Compound  Space group  Case  Functional  Remark  Result  lab value
delafossite CuO₂Sc  R-3m  tin-on-scandium substitution, substituted fraction x = 1/13  MN15  doubtful  calculated widest gap near the Fermi level 2.951 eV  undoped CuO2Sc (3-layer polytype, R-3m): optical gap 3.88 eV (powder, UV-vis absorption spectra)
Zn2SSe  Cm  -  DD-r2SCANH  -  calculated widest gap near the Fermi level 3.025 eV; calculated gap between filled and empty levels 3.025 eV  -
W2CrTeO12  P1  -  evGW0@PBEsol  -  calculated widest gap near the Fermi level 4.260 eV; calculated gap between filled and empty levels 4.260 eV  -
Cd₄SeTe₆Zn₃  R3m  neutral missing cadmium atom (site 1 of 4), 42 atoms per supercell  r2SCAN+D4  -  calculated widest gap near the Fermi level 0.757 eV; calculated gap between filled and empty levels 0.000 eV  -
Cd4Zn2S5Te  P1  Sb substituting for S (site 5 of 5), 1 in 10  DFT (PBEsol)  doubtful  calculated widest gap near the Fermi level 0.230 eV  -
Li₂MgSi  F-43m  lead-on-lithium substitution (next to 4 Li and 4 Si), substituted fraction x = 1/32  HSE06 hybrid DFT  -  calculated widest gap near the Fermi level 0.294 eV; calculated gap between filled and empty levels 0.000 eV  -
Hf₂SSe₃  P3m1  -  B3LYP  -  calculated widest gap near the Fermi level 1.621 eV; calculated gap between filled and empty levels 1.621 eV  Hf2SSe3 (alloy, P-3m1): band gap 1.35 eV (300 K, optical absorption edge)
nickel(II) metaborate (NiB₂O₄)  C2/c  bromine-on-oxygen substitution (site 1 of 2), with 3.12% bromine  B3PW91  not the ground state  calculated widest gap near the Fermi level 1.954 eV; calculated gap between filled and empty levels 0.872 eV; net spin moment of the cell 15 μB; largest spin moment on one atom 1.727 μB  -
MgCd2S3  Cm  neutral S vacancy (site 3 of 6), 36-atom cell  HSE06 hybrid DFT  -  calculated widest gap near the Fermi level 2.870 eV; calculated gap between filled and empty levels 2.870 eV  -
AgCN₄H₄  P-1  neutral hydrogen self-interstitial, 40 atoms per supercell  DD-RSH-CAM  -  calculated widest gap near the Fermi level 4.451 eV; calculated gap between filled and empty levels 4.451 eV; net spin moment of the cell 1 μB  -
Br₃CsK₂  P-3m1  -  mTASK  -  calculated widest gap near the Fermi level 8.621 eV; calculated gap between filled and empty levels 8.621 eV  -
GaAl3PAs3  P3m1  -  DFT-LDA  -  calculated widest gap near the Fermi level 1.182 eV; calculated gap between filled and empty levels 1.182 eV  -
cubic perovskite strontium metasilicate  -  sulfur-on-oxygen substitution, substituted fraction x = 1/24  r2SCAN+D3(BJ)  -  calculated widest gap near the Fermi level 3.081 eV; calculated gap between filled and empty levels 3.081 eV  -
AgBr₃Mn  C2/m  neutral missing bromine atom (site 2 of 2), 30 atoms per supercell  DFT-LDA  doubtful: the moment doesn't fit the electron count, so bands are partly filled on this k-mesh  calculated widest gap near the Fermi level 0.828 eV; calculated gap between filled and empty levels 0.000 eV  -
orthorhombic zinc silicon nitride  -  platinum-on-zinc substitution, substituted fraction x = 1/8  HSE06 hybrid DFT  -  calculated widest gap near the Fermi level 1.702 eV; calculated gap between filled and empty levels 1.702 eV; net spin moment of the cell 2 μB; largest spin moment on one atom 1.010 μB  -
Bi₃SSbTe₅  Cm  neutral missing tellurium atom (site 5 of 5), 30 atoms per supercell  PBEsol+D3(BJ)  -  calculated widest gap near the Fermi level 0.344 eV; calculated gap between filled and empty levels 0.344 eV  -